Calculated properties

When ScFeAs (space group Pnma) is calculated with DFT (r2SCAN), the largest atomic magnetic moment is 2.59 Bohr magnetons, the saturation magnetization is 0.50 T, the abs(P(E_F)) is 50 % and the ferromagnetic stabilization energy relative to the lowest competing magnetic order is 53 meV per magnetic atom.
When RbNa₂CuS₂ (space group I4/mmm) is calculated with DFT (r2SCAN), the formation energy from the elements is -1.05 eV atom⁻¹.
We ran r2SCAN+D4 on CdZn(OH)₄ (space group P2₁) and found that its volume per atom is 8.9 Å^3/atom.
When Ti2CP (space group P63/mmc) is calculated with DFT (r2SCAN), the ρ is 4.57 g/cm^3, the atomisation energy per atom is 6.22 eV atom⁻¹ and the density of states at the Fermi energy is 0.61 per eV per atom.
When Ti₂VGeB₄ (space group P3m1) is calculated with DFT (r2SCAN), the shear modulus G is 175 GPa and the modulus of elasticity in tension is 415 GPa.
When Mg2Hg (space group Pnma) is calculated with DFT (PBE), the volume per atom is 21.6 Å^3/atom. In the lab, it shows a volume of 21.05 Å³/atom (diffraction).
We ran DFT (r2SCAN) on LaTiOsO₆ (space group Cmm2) and found that its ρ is 6.74 g/cm^3, its energy relative to the most stable decomposition products is 19 meV per atom and its atomisation energy per atom is 6.38 eV atom⁻¹.
We ran r2SCAN+rVV10 on Rb2MgTi5O12 (space group Imm2) and found that its B_0 is 77 GPa.
When Ba5SrO2(CO4)2 (space group C2) is calculated with DFT (r2SCAN), the volume per atom is 15.4 Å^3/atom.
We ran hybrid DFT (HSE06) on lanthanum copper oxyselenide (space group P4/nmm) and found that its theoretical bandgap is 2.72 eV. When LaCuOSe (P4/nmm) is measured, the band gap is 2.8 eV (ZrCuSiAs type).
We ran r2SCAN+rVV10 on CuZr₃S₆ (space group P-31m) (ISPIN = 1) and found that its volume per atom is 19.9 Å^3/atom.
When CsAtF (space group I4/mmm) is calculated with r2SCAN+rVV10, the formation energy from the elements is -1.94 eV atom⁻¹.